Calculated properties

Crystal	Symmetry	Functional	Result	experiment
beta-Mn2V2O7	-	DFT-HSE06	theoretical E_gap 2.86 eV	band gap = 1.75 eV (beta, monoclinic thortveitite-like, powder, UV-vis diffuse reflectance)
monoclinic Pd2BeAl	P21, #4	DFT-r2SCAN	ρ_calc 7.91 g/cm^3; atomization energy per atom 4.56 eV per atom; total DOS at the Fermi energy 0.33 per eV per atom	-
cubic AuCd	Fm-3m, #225	DFT-r2SCAN	ρ_calc 11.81 g/cm^3; atomization energy per atom 2.32 eV per atom; total DOS at the Fermi energy 0.322 per eV per atom	AuCd (trigonal, P31m): density = 14.02 g/cm³ (298 K, X-ray density, X-ray diffraction)
Cs2LiCoCl6	P-3m1	DFT-r2SCAN	enthalpy of formation -1.74 eV per atom	-
triclinic B2O3	P1, #1	r2SCAN0	total magnetic moment per atom 0.00 μB per atom	-
tetragonal LiCrBO4	I-4, #82	DFT-PBE	enthalpy of formation -2.09 eV per atom	-
hexagonal Ba3NbSb5	P63/mcm, #193	DFT-r2SCAN	total magnetic moment per atom 0.00 μB per atom	-
monoclinic NaSr2RhO6	P21, #4	DFT-r2SCAN	ρ_calc 4.84 g/cm^3; atomization energy per atom 4.50 eV per atom	-
monoclinic LiFe3O4	C2/m, #12	r2SCAN+U	ρ_calc 5.07 g/cm^3; E_hull (compound itself excluded from the hull) 27 meV/atom	-
tetragonal RbInS2	I-42d, #122	r2SCAN+rVV10	total magnetic moment per atom 0.00 μB per atom	-
tetragonal CsFeO2	I-42d, #122	r2SCAN+rVV10	enthalpy of formation -1.84 eV per atom	-
RbNiO	Cmcm	DFT-r2SCAN	enthalpy of formation -1.02 eV per atom	-